Task: estimate the HSE06 result for In2SiS (space group I-42d, #122).
Answer: calculated band gap Eg 1.2 eV

Task: estimate the HSE06 result for Er2C2Te (space group C2/m, #12) (remark: 4f levels left out).
Answer: calculated band gap Eg 0.0 eV

Q: What does r²SCANh give for Sn3TiGa8Mg4N16 (space group I-4m2, #119)?
A: The calculated band gap Eg is 2.7 eV.

Task: estimate the HSE06 result for ordered In0.5Ga1.5O3 (space group P-1, #2).
Answer: calculated band gap Eg 3.8 eV
When In0.5Ga1.5O3 (alloy, monoclinic beta-Ga2O3 type (dominant), C2/m) is measured, the band gap is 4.55 eV (film).

Task: estimate the DD-r²SCANH with spin-orbit coupling result for scheelite-type MoCaO4 (space group I4_1/a, #88).
Answer: calculated band gap Eg 6.1 eV
In the lab, it shows a band gap of 3.79 eV (tetragonal scheelite, powder, UV-vis diffuse reflectance).

Q: What does HSE06 give for Mg2NbN3 (space group C2/c)?
A: The calculated band gap Eg is 2.3 eV.

Q: What does HSE06 give for Sn2Ba3 (space group P4_32_12, #96)?
A: The calculated band gap Eg is 0.8 eV.

Q: What does HSE06 give for AlGeO3 (space group P-31m, #162)?
A: The calculated band gap Eg is 5.1 eV.